DFT results

## monoclinic TlCsTe<sub>2</sub> [C2/c, no. 15]
r²SCAN+rVV10 results
magnetic moment per atom: 0.00 μB/atom

## rhombohedral RuPtP<sub>8</sub>F<sub>24</sub> [R3m, no. 160], (11-20) face
r²SCAN+rVV10 results
ionization energy: 6.21 eV

## V2Mo2O11 [Pmn21], (010) surface
r2SCAN results
ionization energy: 8.17 eV

## Co2NiAl3 [P-3m1], (11-20) surface
r2SCAN results
remark: on (11−20), nearest to Co
E<sub>ads</sub>(dissociated CH<sub>4</sub>, adjacent fragments, r2SCAN): 0.26 eV

## tetragonal Be<sub>2</sub>RuV [I4/mmm, no. 139]
r2SCAN results
maximum on-site magnetic moment: 1.34 μB
magnetization: 0.00 T
magnitude of the spin polarisation P at the Fermi energy: 0.00 %
magnetic energy difference ΔE = E<sub>other</sub> − E<sub>FM</sub> (lowest-energy other order): -125.1 meV per magnetic atom

## CrSnF7 [C2221]
r2SCAN results
maximum on-site magnetic moment: 2.40 μB
magnetization: 0.00 T
magnetic energy difference ΔE = E<sub>other</sub> − E<sub>FM</sub> (lowest-energy other order): -16 meV per magnetic atom

## monoclinic Tl<sub>2</sub>Si<sub>2</sub>O<sub>7</sub> [C2/m, no. 12], (130) face
r2SCAN results
surface energy σ: 0.93 J/m2

## orthorhombic La<sub>3</sub>GeTe<sub>2</sub> [Fddd, no. 70]
r²SCAN+rVV10 results
bulk modulus B<sub>0</sub>: 59 GPa

## YZnAsO [R-3m]
HSE06 results
calculated E<sub>g</sub>: 1.52 eV
experiment: YZnAsO (P4/nmm): band gap = 1.9 eV (optical)

## cubic Ir<sub>2</sub>Tl<sub>2</sub>O<sub>7</sub> [Fd-3m, no. 227], neutral vacant O site, O-rich conditions
r2SCAN results
formation energy: 0.34 eV

## orthorhombic BeY<sub>2</sub>O<sub>4</sub> [Pnma, no. 62]
HSE06 results
calculated smallest direct band-gap energy E<sub>g</sub>,dir: 5.76 eV
calculated band gap in the presence of spin-orbit coupling: 5.76 eV

## monoclinic GaSi<sub>4</sub>C<sub>4</sub>N [C2, no. 5]
r2SCAN results
enthalpy of formation: -0.36 eV atom⁻¹

## monoclinic GaO<sub>2</sub>H<sub>2</sub>F [P2<sub>1</sub>/c, no. 14]
HSE06 results
enthalpy of formation: -1.71 eV atom⁻¹

## orthorhombic CuY<sub>2</sub>LiSe<sub>4</sub> [Pmn2<sub>1</sub>, no. 31]
r2SCAN results
shallow-donor binding energy in the hydrogenic effective-mass approximation: 127.9 meV
donor Bohr radius: 4.0 angstrom
static permittivity ε<sub>s</sub> in the screened Coulomb potential of a point charge: 14.1

## monoclinic ScCu<sub>12</sub>Bi<sub>10</sub>GdSr<sub>12</sub>S<sub>36</sub> [Pm, no. 6], (111) face
r2SCAN results
remark: perhaps lowered by a distortion
surface energy σ: 0.51 J/m2

## BaCu2O4 [P4/mnc]
HSE06 results
calculated smallest direct band-gap energy E<sub>g</sub>,dir: 3.32 eV

## hexagonal Li<sub>2</sub>O<sub>2</sub> [P-62m, no. 189]
r2SCAN results
modulus of rigidity (G): 47 GPa
Young's modulus: 119 GPa

## rhombohedral FeTcTi<sub>2</sub> [R-3m, no. 166], (02-21) face
r2SCAN results
surface energy σ: 2.71 J/m2

## monoclinic Zn<sub>3</sub>Cd<sub>2</sub>I<sub>8</sub> [P2<sub>1</sub>/m, no. 11]
r²SCAN+rVV10 results
volume: 36.3 A^3/atom

## orthorhombic SnAlTi<sub>6</sub>O [Pmn2<sub>1</sub>, no. 31], (101) face
r2SCAN results
surface energy σ: 1.74 J/m2

## tetragonal CdLi<sub>2</sub>SiTe<sub>4</sub> [I-4, no. 82]
HSE06+D3 results
volume: 28.7 A^3/atom

## tetragonal AlAg<sub>2</sub>Zr<sub>2</sub> [P4/mbm, no. 127], (201) face
r2SCAN results
surface energy σ: 1.41 J/m2

## Ni6As7 [P-6m2]
r2SCAN results
volume: 14.9 A^3/atom

## Ni5Fe4Te4 [I4/m]
r2SCAN results
enthalpy of formation: 0.06 eV atom⁻¹

## RbKY2Ti2Sn2O12 [P21]
r²SCAN+rVV10 results
magnetic moment per atom: 0.00 μB/atom

## Ag23RhSnSb7O32 [C2], (110) surface
r2SCAN results
surface energy σ: 0.64 J/m2

## trigonal Al<sub>4</sub>Zn<sub>2</sub>Cu<sub>3</sub>Pd<sub>3</sub> [P-3m1, no. 164], (01-14) face
r2SCAN results
surface energy σ: 1.33 J/m2

## monoclinic Pb<sub>4</sub>Al<sub>2</sub>Zr<sub>8</sub>YN<sub>4</sub> [Pm, no. 6]
PBEsol results
crystal density: 7.97 g/cm3
ΔE vs. competing phases: 87 meV/atom
DOS at the Fermi level: 0.37 per eV per atom

## rhombohedral Al<sub>7</sub>Zn<sub>2</sub>Na<sub>2</sub>P<sub>9</sub> [R3m, no. 160]
r²SCAN+rVV10 results
volume: 19.9 A^3/atom

## trigonal TiHfBa<sub>2</sub>S<sub>6</sub> [P3m1, no. 156]
HSE06 results
calculated E<sub>g</sub>: 0.47 eV

## Na3Ga3W2O12 [Ia-3d], element: Na
r2SCAN results
binding energy E<sub>b</sub> of the least strongly bound sodium atom: 5.42 eV
deintercalation potential of the least strongly bound Na atom: 5.42 V
partial atomic volume of the most easily extracted sodium atom: -3.7 Å^3
change in net cell magnetisation due to a single neutral Na vacancy: 1 μB
V<sub>onset</sub> for Na extraction: 5.42 V

## Bi2MgO4 [P4/ncc], no spin
HSE06 results
calculated smallest direct band-gap energy E<sub>g</sub>,dir: 3.67 eV
crystal density: 7.59 g/cm3